NaZr2CS2 [P-3m1, #164]; r2SCAN; bulk modulus 100 GPa
Lu2SCl4 [C2/c, #15]; r2SCAN; bulk modulus 14 GPa
TiVCN [R3m]; r2SCAN; bulk modulus 274 GPa
UVO3(AsO4)(SeO4) [P-1, #2]; r2SCAN+D4; bulk modulus 18 GPa
Ac3Pb4 intermetallic [Cmcm, #63]; r2SCAN+rVV10; bulk modulus 51 GPa
B3 magnesium sulfide; r2SCAN; bulk modulus 60 GPa; vs experimental value: MgS (Fm-3m): bulk modulus 78.9 GPa (powder, high-pressure equation of state)
Cu2O3 [Fdd2]; r2SCAN; bulk modulus 118 GPa
TiV2Ru2 intermetallic [I4/mmm, #139]; r2SCAN; bulk modulus 243 GPa
YThBeAl2Si3 [P3m1]; r2SCAN; bulk modulus 96 GPa
scandium indium oxide ScIn2O2 [R-3m, #166]; r2SCAN; bulk modulus 69 GPa
yttrium nickel copper carbide Y2NiCuC2 [I4/mmm, #139]; PBEsol; bulk modulus 136 GPa
ThNiAuGaAl [P4/nmm, #129]; r2SCAN; bulk modulus 126 GPa